Cd3ZnS3Te in P3m1, +3% biaxial strain in the (0001) plane
functional: PBE0
calculated smallest direct gap: 1.421 eV

A15 V3Sn in Pm-3n
functional: HSE06
volume: 14.8 Å³/atom
measured: volume 15.23 Å³/atom (diffraction)

copper sulfide CuS in P6_3mc, -1.2% biaxial strain in the (0001) plane
functional: PBEsol+DMFT
calculated band gap: 0.00 eV

titanium niobium carbide TiNb2C2 in Immm
functional: r2SCAN+SOC
volume: 12.9 Å³/atom

Sc2TiAlN in P4/mmm
functional: MACE-MPA-0 (machine-learned potential)
remark: without LO-TO splitting
highest zone-center phonon frequency: 432 cm-1

4H-ZnS, +6.75% shear strain between [1-100] and [11-20]
functional: PBEsol
static dielectric constant: 9.0
measured: unstrained ZnS (F-43m): static permittivity 8.9 (300 K, oscillator fit to infrared reflectivity)

Li3SbSe4 in I-42m
functional: PET-OMat-S+D3(BJ) (machine-learned potential)
formation energy: -0.76 eV/atom

MgTlSbCl6 in P312
functional: LDA
remark: doubtful: it relaxed to a cell whose proportions differ from the given one's by over 8%
elastic constant C44: 9.93 GPa
Poisson's ratio (Hill average): 0.374
longitudinal speed of sound in a polycrystal: 2.898 km/s
transverse speed of sound in a polycrystal: 1.301 km/s
elastic Debye temperature: 144.2 K

Ge3Bi2S6 in R3m
functional: LDA
remark: doubtful: it includes the strain energy of another functional's geometry
formation energy: -0.33 eV/atom

Ba-Au-Zn-In compound BaAuZnIn in R3m
functional: PBEsol
lowest optical phonon at the zone centre (negative if imaginary): 62.46 cm⁻¹

CdZn3SeTe3 in Amm2, -0.5% biaxial strain in the (010) plane
functional: r2SCAN
static dielectric constant: 10.4

Zr-Au-Al compound ZrAuAl in P6_3/mmc
functional: HSE06
elastic constant C33: 165.8 GPa
elastic constant C44: 86.19 GPa
Poisson's ratio (Hill average): 0.264
longitudinal speed of sound in a polycrystal: 5.013 km/s
transverse speed of sound in a polycrystal: 2.838 km/s
elastic Debye temperature: 356.1 K

Ta-Ir-Rh-Zn compound TaIrRhZn in I-4m2
functional: PBEsol+DMFT
calculated band gap: 0.00 eV

Sc6AsPS4 in C2/m
functional: HSE06
volume: 18.2 Å³/atom

Sr2Ag2SeTeF2 in P4mm
functional: r2SCAN
mean electron effective mass: 0.28 m_e

V6Mo in R-3, -3% biaxial strain in the (0001) plane
functional: r2SCAN
remark: doubtful
energy relative to the unstrained cell: 10.19 meV/atom

Mg2SeTe in R3m
functional: r2SCAN0
calculated band gap: 3.58 eV

Ga2NSb in Pmc2_1
functional: PBEsol
volume: 18.5 Å³/atom

niobium tungsten molybdenum carbide NbWMoC3 in Cm
functional: HSE06
density of states within about 0.2 eV of the Fermi level: 0.413 states/eV per atom

antiperovskite Co3MgC in Pm-3m
functional: HSEsol
net magnetic moment: 0.85 μB/atom

Pt-Au-Mn compound Pt6AuMn in Fm-3m
functional: SCAN
remark: not the ground state
calculated band gap: 0.00 eV

Pd-Ni compound Pd7Ni in Fm-3m
functional: PBEsol
elastic constant C44: 92.63 GPa
largest spin moment on one atom: 0.977 μB
Poisson's ratio (Hill average): 0.354
longitudinal speed of sound in a polycrystal: 4.964 km/s
transverse speed of sound in a polycrystal: 2.357 km/s
elastic Debye temperature: 326.4 K

Ga5N3PAs in Imm2
functional: PET-OMAD-S (machine-learned potential)
formation energy: -0.31 eV/atom

rubidium gold copper sulfide Rb2AuCuS2 in C2/m
functional: PBEsol
shear modulus (Hill average): 7.33 GPa
Young's modulus (Hill average): 19.35 GPa
Poisson's ratio (Hill average): 0.320
longitudinal speed of sound in a polycrystal: 2.509 km/s
transverse speed of sound in a polycrystal: 1.291 km/s

CsSrSb2As2 in Pm
functional: TM
remark: doubtful: it includes the strain energy of another functional's geometry
formation energy: -0.56 eV/atom

scandium aluminum nitride ScAlN2 in P3m1, at 10 GPa
functional: HSE06
calculated band gap: 2.99 eV

TlPS2Se2 in P1
functional: r2SCAN
calculated smallest direct gap: 1.361 eV

Mg-Au-Cu compound Mg2AuCu in P4/mmm, on the lattice of Mg2AuAg
functional: LDA
density of states within about 0.2 eV of the Fermi level: 0.295 states/eV per atom
mean Fermi velocity: 11.21 10⁵ m/s

tantalum nickel silicide TaNiSi in F-43m
functional: PBEsol
elastic Debye temperature: 382.2 K

BaPt4In in F-43m
functional: SCAN+rVV10
density of states within about 0.2 eV of the Fermi level: 0.271 states/eV per atom

nickel telluride NiTe in R3m, on the lattice of PdTe
functional: HSEsol
calculated band gap: 0.00 eV

Zr3SiSe in Cmcm, +2.4% biaxial strain in the (001) plane, other dimensions held
functional: PBEsol
lowest optical phonon at the zone centre (negative if imaginary): 73.92 cm⁻¹